Sn₃SSeTe (space group Imm2, orthorhombic) was studied in PET-OMat-S (machine-learned potential), where its mean atomic volume equals 28.8 Å³/atom.
SnGeSi4N8 (space group Pm) (+3% uniaxial strain along [001]) was studied in SevenNet-0 (machine-learned potential), where its energy difference ΔE with respect to the unstrained lattice equals 6.528 meV atom⁻¹ and its uniaxial stress (tension positive) equals 6.059 GPa.
Within GGA-PBEsol, RbThCuS3 (space group Cmcm) is found to have a calculated smallest valence-to-conduction band gap at the same k-point of 1.962 eV.
Ni2Mo (space group P63/mmc) was studied in GGA-PBE, where its ΔE_f equals 0.00 eV/atom.
WMoS2Se2 (space group Cm) (+3.6% uniaxial strain along [001]) was studied in GGA-PBE, where its calculated bandgap energy equals 0.72 eV. As measured, WMoS2Se2 (alloy, P63/mmc) has an optical gap of 1.74 eV (nanostructure, UV-Vis absorbance).
Within r²SCAN, CdMnO2 (space group R-3m) (at 10 GPa) is found to have a largest on-site spin moment of 4.488 μB.
Within GGA-PBE, VCo2Sn (space group Fm-3m) is found to have an a of 6.021 Å, a ρ_calc of 8.751 g/cm^3 and an average nearest-neighbor distance of 2.607 Å. When it is measured, a = 5.98 Å (L2_1).
BaTiO₃ (barium titanium oxide) (space group I4/m, tetragonal) was studied in r²SCAN (remark: doubtful), where its average electron effective mass equals 3.79 m0. Experimentally, BaTiO3 (P4mm) has an electron mass of 6.5 m_e (n-type).